crystal; symmetry; experiment; theory; result
SnP2O6F2; P-3; -; r2SCAN+rVV10; CBM effective mass 0.75 m₀
Li6MgH8; Fm-3m; -; HSE06; "theoretical min. direct gap 4.73 eV; theoretical band gap including spin-orbit coupling 4.73 eV"
NiNbS2; P21/c; -; r2SCAN+rVV10; "ε″ (interband, 0.5 eV) 18; ε″ (interband, 0.75 eV) 17; ε″ (interband, 1 eV) 19; ε″ (interband, 1.25 eV) 16; ε″ (interband, 1.5 eV) 17; ε″ (interband, 2 eV) 11"
Sc2MnSi; Amm2; -; r²SCAN; "elastic modulus c11 167 GPa; elastic modulus c12 78.4 GPa; elastic modulus c13 42.0 GPa; elastic modulus c22 71.8 GPa; elastic modulus c23 50.1 GPa; elastic modulus c33 170 GPa"
zirconium(IV) oxide; C2/m; ZrO2 (P21/c): volume = 11.70 Å³/atom (diffraction); r²SCAN; V/N 15 Å^3/atom
half-Heusler RuZrSb; -; -; r²SCAN; "ε″ (interband, 0.5 eV) 5.6; ε″ (interband, 0.75 eV) 1.3; ε″ (interband, 1 eV) 1.6; ε″ (interband, 1.25 eV) 2.7; ε″ (interband, 1.5 eV) 6.7; ε″ (interband, 2 eV) 4.2"
AlIn4Mg2Sr; R-3m; -; r²SCAN; "ratio of absorption cross-section to particle volume for a small sphere suspended in water at wavelengths of 400 to 700 nm 8.4 μm²/μm³; ratio of absorption cross-section to particle volume for a small sphere suspended in water at wavelengths of 700 to 1350 nm 2.1 μm²/μm³"
Pd13Fe3; Amm2; -; r²SCAN; "elastic modulus c44 88.1 GPa; elastic modulus c55 77.4 GPa; elastic modulus c66 96.2 GPa"
quadruple perovskite Fe4CdCu3O12; -; -; r2SCAN+U; enthalpy of formation -1.2 eV/atom
VZn2Rb3F9; P-3m1; -; r2SCAN+U; V magnetic moment 2.29 Bohr magnetons
Pt3Sb2; Ibam; -; r²SCAN; "elastic modulus c44 15.9 GPa; elastic modulus c55 2.6 GPa; elastic modulus c66 64.5 GPa"
CrV5P6O24; P1; -; r2SCAN+U; hole eff. mass (14° from [01−1]) 16 m₀
Sc5Rh2Pt; I4/mcm; -; r²SCAN; "D(EF) with spin-orbit interaction 0.84 per eV per atom; cohesive energy per atom with spin-orbit coupling (SOC) 5.34 eV/atom"
ZnPt3Sr2; P63/mmc; -; r²SCAN; "shear modulus 40.2 GPa; Young's modulus E 107 GPa; ν 0.33; mass density 11.4 g/cm3; incompressibility K 105 GPa; AU 0.46"
GaCoLi2F8; Cmmm; -; r2SCAN+U; enthalpy of formation -2.8 eV/atom
TlPuO2(CO3); P63/mmc; -; r2SCAN+U; size of the spin moment per plutonium atom with spin-orbit interaction included 2.35 Bohr magnetons
Li8Sm7Ge10; Cmmm; -; r²SCAN; "ε″ (interband, 3 eV) 14; ε″ (interband, 5 eV) 9.0"
CuIr3Sr2Ge4; P-4m2; -; r²SCAN; "ε″ (interband, 3 eV) 7.1; ε″ (interband, 5 eV) 5.4"
Ti4Cu3LaO12; Im-3; -; r2SCAN+U; "reflectivity (450 nm) 25 %; reflectivity (550 nm) 21 %; reflectivity (633 nm) 20 %; reflectivity (650 nm) 20 %"
Ti2O9P2; P-1; -; r²SCAN; "hole eff. mass (21° from [11−1]) 6.2 m₀; hole eff. mass (27° from [1−11]) 13 m₀; hole eff. mass (10° from [011]) 31 m₀"
GaSrAtO6; P-31c; -; r²SCAN; "magnitude of CQ(O) 8.40 MHz; highest NQR transition frequency for O 2.44 MHz"
Mn4Ag3SrO12; Im-3; -; r2SCAN+U; total magnetic moment per atom 0.7 μ_B/atom
Ti3Te; Pm-3m; -; r²SCAN; "reflectivity (450 nm) 50 %; reflectivity (550 nm) 57 %; reflectivity (633 nm) 57 %; reflectivity (650 nm) 58 %"
TiHfMg2N4; P2/m; -; r²SCAN; "pressure coefficient of the band gap dE_g/dP -5.2 meV/GPa; theoretical slope of Eg versus the natural logarithm of volume 1.06 eV; theoretical change in the smallest direct energy gap per unit volumetric strain 1.06 eV; incompressibility K 204 GPa"